{"compound": "IrFeBa2O6", "space_group": "P-3m1", "method": "PBE+U", "lattice parameter along the a axis [Å]": 5.793, "lattice constant c [Å]": 14.24}
{"compound": "AlAgPtY3Mg3", "space_group": "P-6", "method": "DFT-PBEsol", "E_f [eV per atom]": -0.5}
{"compound": "Ce2N2Cl5", "space_group": "Cmmm", "system": "at p = 2 GPa", "method": "DFT-r2SCAN", "lattice parameter along the a axis [Å]": 8.319, "length of lattice vector b [Å]": 13.61, "lattice constant c [Å]": 4.011, "ρ_calc [g cm⁻³]": 3.552, "mean distance to the closest neighbouring atom [Å]": 2.435, "shortest bond length from Ce to its first coordination sphere [Å]": 2.006}
{"compound": "Zr4FeNiBi2", "space_group": "Pm", "method": "DFT-HSE06", "calculated band gap E_g [eV]": 0.0}
{"compound": "C6H6N2OS2", "space_group": "P2_1", "system": "at p = 2 GPa", "method": "HSE06+D3(BJ)", "calculated minimum direct band gap [eV]": 2.604}
{"compound": "MoVTi2Te8", "space_group": "Pmm2", "method": "BEEF-vdW", "density of electronic states g(E) within roughly 0.4 eV on either side of the Fermi level [states/eV per atom]": 0.583, "degree of spin polarisation around E_F [%]": -9.24, "largest local spin magnetic moment μ_spin [Bohr magnetons]": 0.830}
{"compound": "HfO2", "space_group": "Pmn2_1", "experimental value": "HfO2 (P21/c): volume = 11.53 Å³/atom (diffraction)", "method": "DFT-PBEsol", "average volume per atom [Å3/atom]": 11}
{"compound": "Al6NiIrCu4", "space_group": "P4mm", "method": "HISS", "density of electronic states g(E) within roughly 0.4 eV on either side of the Fermi level [states/eV per atom]": 0.197}
{"compound": "CoAsO4", "space_group": "P2/m", "method": "DFT-HSE06", "calculated minimum direct band gap [eV]": 4.450}
{"compound": "CaGe4O9", "space_group": "C2", "system": "+1% (010) biaxial strain, out-of-plane dimension fixed", "method": "DFT-HSE06", "calculated band gap E_g [eV]": 5.0}
{"compound": "ScSeF", "space_group": "Pmmn", "method": "DFT (LDA)", "calculated band gap E_g [eV]": 0.8}
{"compound": "CoMnSc", "space_group": "Amm2", "method": "DFT-PBE", "lattice parameter along the a axis [Å]": 8.248, "length of lattice vector b [Å]": 4.880, "lattice constant c [Å]": 8.262}
{"compound": "ordered Cd0.8Zn0.2S0.2Te0.2Se0.6", "space_group": "C2", "system": "uniaxial strain ε = +2.4% along [010]", "method": "DFT-HSE06", "calculated minimum direct band gap [eV]": 1.444}
{"compound": "ordered CsRbAuP0.5As0.5", "space_group": "Pm", "system": "same cell size and shape as Cs2Rb2Ag2PAs", "method": "DFT-PBEsol", "hole eff. mass (directional harmonic avg.) [m0]": 1.221}
{"compound": "Au2CoMgB", "space_group": "P4/mmm", "method": "DFT-HSE06", "calculated band gap E_g [eV]": 0.0}
{"compound": "Hg3Zn4Se3Te4", "space_group": "R3m", "system": "-2% (0001) biaxial strain", "method": "DFT-PBEsol", "average volume per atom [Å3/atom]": 28}
{"compound": "SnTa2O6", "space_group": "C2/c", "method": "SCAN+rVV10", "calculated minimum direct band gap [eV]": 2.524}
{"compound": "ZnCu2Ag2", "space_group": "R-3m", "method": "PET-OMat-S (machine-learned potential)", "average volume per atom [Å3/atom]": 15}
{"compound": "VO", "space_group": "R-3m", "system": "started as C2/m", "method": "revTPSS", "density of electronic states g(E) within roughly 0.4 eV on either side of the Fermi level [states/eV per atom]": 0.660, "total energy with respect to the R-3m structure [meV atom⁻¹]": 0.06}
{"compound": "IrZrAs", "space_group": "P4/nmm", "method": "DFT-HSE06", "average volume per atom [Å3/atom]": 20}
{"compound": "W3MoO12", "space_group": "I4mm", "system": "+1% biaxial strain in the (110) plane", "method": "DFT-PBEsol", "average volume per atom [Å3/atom]": 14}
{"compound": "COTe", "space_group": "R3m", "system": "uniaxial strain ε = -1% along [11-20]", "method": "optB88-vdW", "remark": "doubtful", "hole eff. mass (directional harmonic avg.) [m0]": 1.457}
{"compound": "Mn2NbTe6", "space_group": "C2/m", "system": "+1.6% (010) biaxial strain", "method": "r²SCAN+rVV10", "magnetization M [Bohr magnetons per atom]": 0.6}
{"compound": "Cd6S2SeTe3", "space_group": "P3m1", "system": "-2.4% (10-10) biaxial strain", "method": "Stillinger-Weber (force field)", "energy relative to the unstrained structure [meV atom⁻¹]": 10.28, "average of the two in-plane principal stresses (tension taken as positive) [GPa]": -2.338}